Computed values

1. Ge$_{2}$TeSe$_{3}$ [C2, monoclinic]: r2SCAN+rVV10 magnetic moment per atom 0.00 Bohr magnetons per atom
2. Ba$_{2}$CaMoO$_{6}$ [I4/m, tetragonal], neutral O vacancy defect: r²SCAN (remark: unsure) change in net magnetic moment per vacancy 0.00 Bohr magnetons
3. NiThN2 [I4/mcm], compare: mixture: LDA V$_{0}$ (LDA) 12.14 Å3/atom, LDA formation energy -1.189 eV atom⁻¹
4. In$_{4}$Nb$_{7}$Mo$_{5}$O$_{24}$ [P2$_{1}$/m, monoclinic]: r²SCAN magnetic moment per atom 0.00 Bohr magnetons per atom
5. CaSn(SO$_{4}$)$_{3}$ [R3c, rhombohedral]: r2SCANh theoretical direct gap E$_{g}$^dir 4.57 eV, theoretical band gap with SOC 4.58 eV, density 2.88 g/cm3, E$_{hull}$ (compound itself excluded from the hull) -8 meV/atom
6. GaAlSb2 [I-42d]: DD-r2SCANH with spin-orbit coupling DD-r2SCANH minimum direct gap minus fundamental gap 0.14 eV
7. Ba$_{2}$Ti$_{3}$NbAs$_{4}$O$_{2}$ [Cmmm, orthorhombic]: r²SCAN largest atom-resolved magnetic moment 0.47 Bohr magnetons, spontaneous magnetization 0.00 T, spin polarization ratio at the Fermi energy (absolute value) 0.00 %, min(E$_{non}$-FM) − E$_{FM}$ -30 meV per magnetic atom
8. NaNd$_{3}$CuHf(SO$_{4}$)$_{4}$(TeO$_{3}$)$_{4}$ [P1, triclinic]: r2SCAN+U E$_{f}$ -2.11 eV atom⁻¹
9. TiW2Ga2B4 [Immm], neutral Ga vacancy: r²SCAN change in net magnetic moment per vacancy 0.00 Bohr magnetons
10. (010) Ca$_{2}$MgMoO$_{6}$ surface [P2$_{1}$/c, monoclinic]: r²SCAN specific surface energy 1.14 J m-2
11. (112) CsInO$_{2}$ surface [I-42d, tetragonal]: r²SCAN specific surface energy 0.83 J m-2
12. K$_{4}$Hf$_{3}$Ti$_{9}$N$_{16}$ [P1, triclinic]: r²SCAN incompressibility 165 GPa
13. (100) CaNi$_{4}$Sn surface [F-43m, cubic]: r²SCAN (remark: on (100), with the saddle 0.14 eV below the gas) NH$_{3}$ dissociation barrier starting from the gas-phase molecule at the r2SCAN level 0.00 eV
14. Ti30N31 [P3m1]: r²SCAN Wulff-averaged surface energy 0.45 J m-2, area fraction of the dominant facet family in the Wulff shape 88 %, equilibrium crystal shape (ECS) flatness 13.70, elongation ratio of the Wulff shape 1, equilibrium morphology sphericity 0.37
15. (310) GeMoO$_{4}$ surface [Cmmm, orthorhombic]: r2SCAN+U specific surface energy 1.33 J m-2
16. (100) In$_{8}$As$_{7}$PS$_{32}$ surface [P-4, tetragonal]: r2SCAN+rVV10 (remark: may be polar) specific surface energy 0.42 J m-2
17. CaSiN$_{2}$ [P2$_{1}$2$_{1}$2$_{1}$, orthorhombic]: a calculation of Ce³⁺'s light (PBEsol ΔSCF and a learned potential's force constants) width of each of the two Ce³⁺ emission bands at 300 K 221 meV
18. Li2Ba2Mg2Al2GeSiN8 [C2]: an estimate of Ce³⁺'s light (PBEsol ΔSCF and a learned potential's force constants, scaled to measurement) est. Ce(III) 5d-to-4f transition energy in emission 2.09 eV
19. layered perovskite Sr$_{2}$TiO$_{4}$, La-for-Sr substitution: the study of a defect (r2SCAN+rVV10, against HSE06's band edges) defect formation energy E$_{f}$ (E$_{F}$ at midgap, most favorable chemical potentials) -2.25 eV
20. Y$_{4}$Zr$_{5}$W$_{2}$C$_{8}$ [P2/m, monoclinic]: r²SCAN magnetic moment per atom 0.00 Bohr magnetons per atom
21. BiScO$_{3}$ [R3c, rhombohedral]: r²SCAN shear modulus 42 GPa, Young's modulus E 109 GPa
22. (100) Zr$_{3}$Ru$_{12}$AlC$_{4}$ surface [P4/mmm, tetragonal]: r²SCAN r2SCAN energy change on adsorption of N$_{2}$ without dissociation -2.15 eV
23. Sc$_{5}$Pd$_{4}$Pt$_{5}$ZnSn$_{4}$ [I-4, tetragonal]: LDA incompressibility 155 GPa
24. Zn2InO2(BO3) [Pbam]: r²SCAN shear modulus 60 GPa, Young's modulus E 161 GPa
25. SrHfP$_{2}$ [R-3m, rhombohedral]: r²SCAN magnetic moment per atom 0.00 Bohr magnetons per atom
26. CaHo$_{2}$MgSe$_{4}$ [I4/mmm, tetragonal]: r²SCAN density 6.34 g/cm3, E$_{hull}$ (compound itself excluded from the hull) 96 meV/atom, DOS at E$_{F}$ 0.35 per eV per atom
27. low-temperature monoclinic BaBiO$_{3}$ [P2$_{1}$/c, monoclinic]: HSE theoretical band gap 0.70 eV
28. Li2Mo3S4 [P-1]: r²SCAN E$_{f}$ -1.04 eV atom⁻¹
29. Tl$_{2}$Cd$_{2}$GaTa$_{3}$O$_{14}$ [C2/m, monoclinic]: r2SCAN+rVV10 theoretical direct gap E$_{g}$^dir 0.98 eV
30. Cu$_{4}$MgBeSi$_{2}$Te$_{8}$ [P-4, tetragonal]: r2SCAN+rVV10 incompressibility 58 GPa
31. Tm$_{3}$AlO$_{6}$ [Cmc2$_{1}$, orthorhombic]: a fit to the RPA's screening (on r2SCAN's bands) screening wave vector 1.42 Å⁻¹
32. ScTiRu$_{4}$Al$_{4}$ [Cmmm, orthorhombic]: r²SCAN magnetic moment per atom 0.00 Bohr magnetons per atom